Simulation summary

[G0W0@r²SCAN] GaGeTe [R-3m, No. 166], start: r²SCAN: least direct gap by G0W0 from r2SCAN = 1.10 eV, excess of the least direct gap over the band gap by G0W0 from r2SCAN = 0.00 eV
[G0W0@r²SCAN] NaBeAs [P4/nmm, No. 129], start: r²SCAN: least direct gap by G0W0 from r2SCAN = 2.53 eV, excess of the least direct gap over the band gap by G0W0 from r2SCAN = 0.04 eV
[G0W0@r²SCAN] BaLu2S4 [Cmcm], start: r²SCAN: least direct gap by G0W0 from r2SCAN = 2.97 eV, excess of the least direct gap over the band gap by G0W0 from r2SCAN = 0.32 eV
[G0W0@r²SCAN] CsCaCl3 [R-3c]: least direct gap by G0W0 from r2SCAN = 8.59 eV, excess of the least direct gap over the band gap by G0W0 from r2SCAN = 0.00 eV
[G0W0@r²SCAN] CsKAu2 [Fm-3m], start: r²SCAN: least direct gap by G0W0 from r2SCAN = 2.78 eV, excess of the least direct gap over the band gap by G0W0 from r2SCAN = 1.28 eV
[G0W0@r²SCAN] SnBrF [P4/nmm, No. 129]: least direct gap by G0W0 from r2SCAN = 3.64 eV, excess of the least direct gap over the band gap by G0W0 from r2SCAN = 0.25 eV
[G0W0@r²SCAN] Pr2OSe2 [P21/c] (remark: 4f levels left out): least direct gap by G0W0 from r2SCAN = 3.57 eV, excess of the least direct gap over the band gap by G0W0 from r2SCAN = 0.07 eV
[G0W0@r²SCAN] AgRhP2Se6 [P-31c, No. 163], start: r²SCAN: least direct gap by G0W0 from r2SCAN = 1.43 eV, excess of the least direct gap over the band gap by G0W0 from r2SCAN = 0.04 eV
[G0W0@r²SCAN] KAcF4 [Pmn2_1, No. 31]: least direct gap by G0W0 from r2SCAN = 10.59 eV, excess of the least direct gap over the band gap by G0W0 from r2SCAN = 0.10 eV
[G0W0@r²SCAN] RbK3S2 [P4mm, No. 99]: least direct gap by G0W0 from r2SCAN = 4.12 eV, excess of the least direct gap over the band gap by G0W0 from r2SCAN = 0.00 eV
[G0W0@r²SCAN] CsNbCl6 [F-43m], start: r²SCAN: least direct gap by G0W0 from r2SCAN = 4.60 eV, excess of the least direct gap over the band gap by G0W0 from r2SCAN = 0.01 eV
[G0W0@r²SCAN] IrPS [P2_13, No. 198], start: r²SCAN: least direct gap by G0W0 from r2SCAN = 3.16 eV, excess of the least direct gap over the band gap by G0W0 from r2SCAN = 0.68 eV
[G0W0@r²SCAN] RbSb [P3121], start: r²SCAN: least direct gap by G0W0 from r2SCAN = 1.80 eV, excess of the least direct gap over the band gap by G0W0 from r2SCAN = 0.05 eV; vs expt.: RbSb (P212121): band gap 0.88 eV
[G0W0@r²SCAN] Mg2VN3 [Cmc21], start: r²SCAN: least direct gap by G0W0 from r2SCAN = 3.68 eV, excess of the least direct gap over the band gap by G0W0 from r2SCAN = 0.39 eV
[G0W0@r²SCAN] Na5AuAs2 [R-3m, No. 166], start: r²SCAN: least direct gap by G0W0 from r2SCAN = 1.92 eV, excess of the least direct gap over the band gap by G0W0 from r2SCAN = 0.56 eV
[G0W0@r²SCAN] Ca3PCl3 [Pm-3m]: least direct gap by G0W0 from r2SCAN = 3.88 eV, excess of the least direct gap over the band gap by G0W0 from r2SCAN = 0.00 eV
[G0W0@r²SCAN] Li7Nb7O8S6 [P3, No. 143], start: r²SCAN: least direct gap by G0W0 from r2SCAN = 1.84 eV, excess of the least direct gap over the band gap by G0W0 from r2SCAN = 0.20 eV
[G0W0@r²SCAN] Rb5Lu(O2)4 [I-4, No. 82], start: r²SCAN: least direct gap by G0W0 from r2SCAN = 5.57 eV, excess of the least direct gap over the band gap by G0W0 from r2SCAN = 0.11 eV
[G0W0@r²SCAN] RbBePO4 [Pna21]: least direct gap by G0W0 from r2SCAN = 8.72 eV, excess of the least direct gap over the band gap by G0W0 from r2SCAN = 0.00 eV
[G0W0@r²SCAN] LiMgPO4 [R3], start: r²SCAN: least direct gap by G0W0 from r2SCAN = 8.94 eV, excess of the least direct gap over the band gap by G0W0 from r2SCAN = 0.06 eV
[G0W0@r²SCAN] Tl2MgSnTe4 [I-42m, No. 121], start: r²SCAN: least direct gap by G0W0 from r2SCAN = 1.34 eV, excess of the least direct gap over the band gap by G0W0 from r2SCAN = 0.04 eV
[G0W0@r²SCAN] Ba4La2SiTe5 [P-3m1, No. 164], start: r²SCAN: least direct gap by G0W0 from r2SCAN = 0.78 eV, excess of the least direct gap over the band gap by G0W0 from r2SCAN = 0.09 eV
[G0W0@r²SCAN] SrHfV2O8 [C2/m, No. 12]: least direct gap by G0W0 from r2SCAN = 5.43 eV, excess of the least direct gap over the band gap by G0W0 from r2SCAN = 0.11 eV
[G0W0@r²SCAN] KBaMgF5 [P4/nmm], start: r²SCAN: least direct gap by G0W0 from r2SCAN = 10.16 eV, excess of the least direct gap over the band gap by G0W0 from r2SCAN = 0.05 eV
[G0W0@r²SCAN] BaCd2P2 [P-3m1], start: r²SCAN: least direct gap by G0W0 from r2SCAN = 1.54 eV, excess of the least direct gap over the band gap by G0W0 from r2SCAN = 0.00 eV; vs expt.: band gap 1.46 eV (powder, photoluminescence)
[G0W0@r²SCAN] ErZnAsO [P4/nmm] (remark: 4f levels left out): least direct gap by G0W0 from r2SCAN = 2.08 eV, excess of the least direct gap over the band gap by G0W0 from r2SCAN = 0.02 eV
[G0W0@r²SCAN] PbPdF4 [I4/mcm], start: r²SCAN: least direct gap by G0W0 from r2SCAN = 4.15 eV, excess of the least direct gap over the band gap by G0W0 from r2SCAN = 0.22 eV
[G0W0@r²SCAN] K3P [P6_3/mmc, No. 194]: least direct gap by G0W0 from r2SCAN = 1.16 eV, excess of the least direct gap over the band gap by G0W0 from r2SCAN = 0.06 eV
[G0W0@r²SCAN] AlPS4 [P-42c], start: r²SCAN: least direct gap by G0W0 from r2SCAN = 5.07 eV, excess of the least direct gap over the band gap by G0W0 from r2SCAN = 0.35 eV
[G0W0@r²SCAN] HgSc2S4 [Fd-3m, No. 227]: least direct gap by G0W0 from r2SCAN = 1.49 eV, excess of the least direct gap over the band gap by G0W0 from r2SCAN = 0.00 eV
[G0W0@r²SCAN] Ac3BiSe3 [R3c, No. 161], start: r²SCAN: least direct gap by G0W0 from r2SCAN = 1.35 eV, excess of the least direct gap over the band gap by G0W0 from r2SCAN = 0.00 eV
[G0W0@r²SCAN] rhombohedral Al4C3: least direct gap by G0W0 from r2SCAN = 3.11 eV, excess of the least direct gap over the band gap by G0W0 from r2SCAN = 0.71 eV